Simulation summary

AlGaIn2O6 [Cm, #8] was studied in SevenNet-0 (machine-learned potential) (remark: without LO-TO splitting), where its top zone-centre optical mode equals 720 1/cm.
TiSnS4 [P-3m1, #164] was studied in PBE+D3(BJ) (remark: without LO-TO splitting), where its top zone-centre optical mode equals 372 1/cm.
Ge2O3H2 [R-3, #148] was studied in r2SCAN+D3(BJ), where its computed band gap equals 4.89 eV.
Li8ZrO6 [R-3] (at 9 GPa) was studied in PBE0@PBE, where its computed smallest direct gap equals 8.141 eV.
Within EAM (force field), fcc Ti is found to have a polycrystalline longitudinal sound velocity of 5.697 km/s, a vt (polycrystal) of 2.770 km/s and a ΘD (elastic) of 354.1 K. In experiments on Ti (P63/mmc), the longitudinal speed of sound is 6070 m/s (298 K) and the transverse speed of sound is 3.12 km/s. In experiments on Ti (hcp, P63/mmc), the Debye temperature is 430 K.
Within DFT-r2SCAN, RbCa4AsO3 [P-6m2] (+0.8% uniaxial strain along [0001]) is found to have a volume of 24.6 A^3/atom.
Within DFT-PBEsol, GaInNAs [P3m1, #156] (ε_[11-20] = +1.2%, uniaxial) is found to have a mean transverse normal strain of -0.374 %.
Within DFT-PBEsol, ReMoW2Te8 [Pm, #6] (remark: doubtful: it includes the strain energy of another functional's geometry) is found to have a heat of formation of -0.08 eV atom⁻¹.
Within WC, antiperovskite SnCo3C (spin polarisation off) is found to have an average DOS within approximately ±0.2 eV of the Fermi level of 1.176 states/eV per atom.
A 2D slab of Zr2Se3S3 was studied in r2SCANh, where its computed band gap equals 1.29 eV.
tetragonal TiPbO3 (ε_biax = +0.8% in the (001) plane) was studied in revTPSS, where its strain energy per atom equals 1.168 meV per atom and its mean in-plane stress σ∥ (positive = tensile) equals 2.349 GPa.
Within DFT-PBE, MoVS2 [P-3m1, #164] is found to have a volume of 14.0 A^3/atom.
Within HSE06@PBE, ilmenite-type ZnSnO3 [R-3] is found to have a computed smallest direct gap of 3.388 eV. Measurements on it find an optical gap of 3.7 eV (at an unstated temperature, by optical absorption).
SrSe2 [I4/mcm, #140] was studied in WC, where its volume equals 27.1 A^3/atom.
Sn2NS [P4/mmm, #123] was studied in PET-MAD-S 1.6 (machine-learned potential), where its G_VRH equals 37.96 GPa, its Young's modulus (Voigt–Reuss–Hill average) equals 97.13 GPa, its stiffness matrix element C11 equals 122.5 GPa, its stiffness matrix element C12 equals 71.14 GPa, its stiffness matrix element C13 equals 30.98 GPa and its stiffness matrix element C33 equals 149.2 GPa.
rock-salt LiBr (at p = 5 GPa) was studied in DFT-HSE06, where its computed smallest direct gap equals 7.122 eV. Experiment gives LiBr (Fm-3m) at ambient pressure a band gap of 7.6 eV.
Within DFT (LDA), AlIn2AsSb2 [P3m1, #156] is found to have a volume of 29.5 A^3/atom.
InAl3N4 [Pm-3m, #221] was studied in PET-MAD-S 1.6 (machine-learned potential), where its heat of formation equals -0.87 eV atom⁻¹.
Within DFT-PBEsol, Sn2Au3Pd3 [R-3m, #166] (fixed Co3Au3Sn2 cell) is found to have an average DOS within approximately ±0.2 eV of the Fermi level of 0.309 states/eV per atom.
NiAu [P4/mmm] (spins alternating (100) planes) was studied in r2SCAN+rVV10 (remark: doubtful: it includes the strain energy of another functional's geometry), where its relative energy E_rel (FM-initialized state taken as zero) equals 24.64 meV per Ni atom.
Zr2HfSiO8 [Pmmm, #47] (at p = 7.5 GPa) was studied in DFT-PBE, where its hole effective mass (harmonic mean over directions) equals 2.450 m_e.
Within DFT-PBEsol, PdPtGeSi [Pm, #6] (ε_[100] = -3%, uniaxial) is found to have a volume of 15.2 A^3/atom.
Within MACE-MPA-0 (machine-learned potential), PbSi11 [P3m1, #156] (fixed GeSi11 cell) is found to have a compression modulus of 98 GPa.
Sn3SiO8 [Cmmm, #65] was studied in PBE0@PBE, where its computed smallest direct gap equals 3.461 eV.